r2SCAN+U predicts that CrVO3 (#160) has a formation energy per atom of -2.30 eV/atom.

r2SCAN gives AlPO4 (aluminium phosphate) (#82) a ρ_calc of 2.20 g/cm3, a formation energy ΔEcp relative to the most competing phases of 7 meV/atom and a cohesive energy per atom of 5.91 eV/atom. In experiments on AlPO4 (phase not stated), the density is 2.56 g/cm³ (specific gravity).

r2SCAN gives Mg2NiCo2Se5 (#119) (remark: the magnetic order is undecided) a magnetization M of 0.40 μ_B/atom.

r2SCAN gives Mn4Ru2TlTe2 (#129) an ε_misfit on Fe(001) (best match with symmetry retained) of 0.3 %, a MCIA on the iron (001) substrate for mismatch up to 2% of 16 Å² and a lattice mismatch strain with Fe(001) at the best simple match of 0.3 %.

r2SCAN gives Mn4AsP3 (#187) a formation energy per atom of -0.37 eV/atom.

HSE06 predicts that KLi2F3 (Immm) has a calculated bandgap of 9.53 eV.

r2SCAN gives MnNiSn (Cmcm) a maximum atomic magnetic moment μ_max of 3.89 Bohr magnetons, a spontaneous magnetization of 0.00 T, a magnitude of the spin polarisation of the Fermi-level density of states of 0.0 % and an energy of the lowest non-ferromagnetic order relative to the ferromagnetic state of -31 meV per magnetic atom.

r2SCAN predicts that scheelite strontium tungstate (#88) has a mean atomic volume of 14.7 Å³/atom.

r2SCAN gives Na2Mn8O9 (#119) a magnetization M of 0.00 μ_B/atom.

r2SCAN gives SrZn(CO3)2 (#122) a magnetization M of 0.00 μ_B/atom.

r2SCAN predicts that RbSrAs (#129) has a magnetization M of 0.00 μ_B/atom.

r2SCAN predicts that Mn2Co4BeSi (P4/mmm) has an ε_misfit on Si(001) (best match with symmetry retained) of 1.2 %, a MCIA on the silicon (001) substrate for mismatch up to 2% of 15 Å², an epitaxial strain on Si(001) (best simple symmetry-preserving lattice match) of 1.2 % and a lattice mismatch strain with Si(001) at the best simple match of 1.2 %.

r2SCAN+U fit to orders predicts that NaFeO2 (sodium ferrite) (#122) (transition: Néel) has a Curie-Weiss temperature from energy mapping of -1172 K, a magnon bandwidth W from a fit to the energies of magnetic configurations of 118 meV and a magnon velocity from energy mapping of 37.1 km/s.

r2SCAN+U predicts that MnO (manganese(II) oxide) (#223) has a formation energy per atom of -1.87 eV/atom. Experimentally, MnO (cubic, Fm-3m) has a formation enthalpy of -385.1 kJ/mol (298 K).

r2SCAN+U predicts that Cr2O3 (chromium(III) oxide) (#167) has a ρ_calc of 5.20 g/cm3. Experimentally, it has a density of 5.21 g/cm³ (eskolaite, 298 K).

r2SCAN predicts that BaAl2O4 (barium aluminate) (#182) has a mean atomic volume of 14.9 Å³/atom. Experimentally, it has a volume of 14.82 Å³/atom (diffraction).